Simulation summary

AgCu3S2 (R-3m, #166), in the unit cell of NaCu3S2 by DFT (LDA) -> density of states within about 0.2 eV of the Fermi level 0.097 states/eV per atom
Ti3PbO (Pm-3m, #221), in the unit cell of Ti3SnO by AM05 -> density of states within about 0.2 eV of the Fermi level 1.310 states/eV per atom, spin polarisation near the Fermi level -7.94 %, largest spin moment on one atom 0.485 μB
Pb2CaNSb (P4/mmm, #123) by SCAN -> density of states within about 0.2 eV of the Fermi level 0.386 states/eV per atom
LaNiGa3 (I4mm), +1.5% uniaxial strain along [001] by DFT-PBEsol -> density of states within about 0.2 eV of the Fermi level 0.506 states/eV per atom, energy relative to the unstrained cell 1.161 meV/atom, uniaxial stress, positive in tension 1.391 GPa
Pd2Se3 (R-3m, #166) by mBEEF -> density of states within about 0.2 eV of the Fermi level 0.521 states/eV per atom
TiSe3 (Cmcm, #63), in the unit cell of TiS3 by GFN1-xTB (tight binding) (remark: doubtful: it relaxed to a cell whose proportions differ from the given one's by over 8%) -> density of states within about 0.2 eV of the Fermi level 0.254 states/eV per atom
SbSiSe (P4/nmm, #129) by DFT (LDA) -> density of states within about 0.2 eV of the Fermi level 0.579 states/eV per atom
B2 LuZn, ε_biax = -2.4% in the (001) plane by PBEsol+D3(BJ) -> density of states within about 0.2 eV of the Fermi level 0.883 states/eV per atom, mean Fermi velocity 3.607 10⁵ m/s, energy relative to the unstrained cell 7.604 meV/atom, mean in-plane stress, positive in tension -2.560 GPa
W2IrPt (Pmmm) by LAK -> density of states within about 0.2 eV of the Fermi level 0.509 states/eV per atom, mean Fermi velocity 5.066 10⁵ m/s
IrPd2 (I4/mmm, #139) by DFT-PBEsol -> density of states within about 0.2 eV of the Fermi level 1.773 states/eV per atom, mean Fermi velocity 3.225 10⁵ m/s
Pt3Pd4 (R3) by DFT-PBEsol -> density of states within about 0.2 eV of the Fermi level 1.898 states/eV per atom, shear modulus (Hill average) 63.25 GPa, Young's modulus (Hill average) 174.5 GPa, elastic constant C11 336.5 GPa, elastic constant C12 200.3 GPa, elastic constant C13 186.2 GPa
Cr2Ir (Cmcm, #63) by optB88-vdW (remark: doubtful: the average over energy may be far from the value at the Fermi level itself, and can even change the other way) -> density of states within about 0.2 eV of the Fermi level 1.124 states/eV per atom
La4CoAg2 (C2/m), at 2 GPa by WC -> density of states within about 0.2 eV of the Fermi level 0.946 states/eV per atom
Zr3SSe3Te2 (P3m1, #156) by HSE06+D3(BJ) -> density of states within about 0.2 eV of the Fermi level 0.101 states/eV per atom
Sr2Mn4Si3Ge (Amm2, #38) by DFT-PBEsol -> density of states within about 0.2 eV of the Fermi level 0.579 states/eV per atom, spin polarisation near the Fermi level -29.89 %, largest spin moment on one atom 2.007 μB
CdTa2Mo (P4/mmm, #123) by DFT (LDA) (remark: doubtful) -> density of states within about 0.2 eV of the Fermi level 0.370 states/eV per atom, mean Fermi velocity 3.428 10⁵ m/s
WRu2Ni3Al4 (P4mm, #99) by DFT-HSE06 -> density of states within about 0.2 eV of the Fermi level 0.365 states/eV per atom
ordered In0.6Ga0.4As (P4/mmm, #123), in the unit cell of In3Ga2Sb5 by DFT-PBEsol (remark: doubtful) -> density of states within about 0.2 eV of the Fermi level 0.398 states/eV per atom
Co2Pd6Ni (Fmmm, #69), ε_biax = -0.75% in the (001) plane by DFT-PBEsol -> density of states within about 0.2 eV of the Fermi level 1.034 states/eV per atom, spin polarisation near the Fermi level -65.86 %, largest spin moment on one atom 2.018 μB, energy relative to the unstrained cell 1.215 meV/atom, mean in-plane stress, positive in tension -2.000 GPa
YScAu2Si2 (P3m1), on the lattice of YScAu2Ge2 by rev-vdW-DF2 (remark: doubtful: the average over energy may be far from the value at the Fermi level itself, and can even change the other way) -> density of states within about 0.2 eV of the Fermi level 0.308 states/eV per atom
Ti4NiRh (P4/mmm), -3% biaxial strain in the (001) plane by DFT-PBEsol (remark: doubtful: the average over energy may be far from the value at the Fermi level itself, and can even change the other way) -> density of states within about 0.2 eV of the Fermi level 0.696 states/eV per atom
Co4Rh (I4/m, #87) by DFT-r2SCAN -> density of states within about 0.2 eV of the Fermi level 0.791 states/eV per atom, spin polarisation near the Fermi level -64.43 %, largest spin moment on one atom 1.976 μB
Mn2N (Pnnm) by AM05 -> density of states within about 0.2 eV of the Fermi level 0.707 states/eV per atom, spin polarisation near the Fermi level -8.02 %, largest spin moment on one atom 2.131 μB; vs experiment: Mn2N (orthorhombic, Pbcn): ordered moment 1.6 μB (for Mn, 120 K)
Ni2Cu3 (Immm, #71), ε_biax = +2% in the (100) plane by DFT-PBEsol -> density of states within about 0.2 eV of the Fermi level 0.990 states/eV per atom, spin polarisation near the Fermi level -26.58 %, largest spin moment on one atom 0.147 μB, energy relative to the unstrained cell 9.252 meV/atom, mean in-plane stress, positive in tension 6.625 GPa
Co2AgNi5 (P2, #3), ε_biax = +1.5% in the (001) plane by WC -> density of states within about 0.2 eV of the Fermi level 1.286 states/eV per atom, spin polarisation near the Fermi level -73.99 %, largest spin moment on one atom 1.784 μB
NiPdSi (P4/nmm, #129) by TPSS -> density of states within about 0.2 eV of the Fermi level 0.136 states/eV per atom
Cu2PbS2Te (Imm2, #44), P = 0.5 GPa by DFT-PBEsol -> density of states within about 0.2 eV of the Fermi level 0.725 states/eV per atom
Ni5CuGa4 (P4/mmm, #123), ε_biax = -2.4% in the (001) plane by DFT-r2SCAN -> density of states within about 0.2 eV of the Fermi level 0.452 states/eV per atom, mean in-plane stress, positive in tension -2.047 GPa
Mn2O3 (R-3c) by BEEF-vdW -> density of states within about 0.2 eV of the Fermi level 0.631 states/eV per atom, largest spin moment on one atom 2.447 μB; vs experiment: Mn2O3 (Pbca): ordered moment 3.3 μB (for Mn, 2 K, neutron powder diffraction)
Zn2Ge3 (C2/m), on the lattice of Mg2Ge3 by DFT-r2SCAN -> density of states within about 0.2 eV of the Fermi level 0.464 states/eV per atom
ZrPd2CoSi4 (Pm, #6) by DFT-r2SCAN -> density of states within about 0.2 eV of the Fermi level 0.353 states/eV per atom
ZnAuSb (P63mc), +3% biaxial strain in the (0001) plane, other dimensions held by DFT-r2SCAN -> density of states within about 0.2 eV of the Fermi level 0.287 states/eV per atom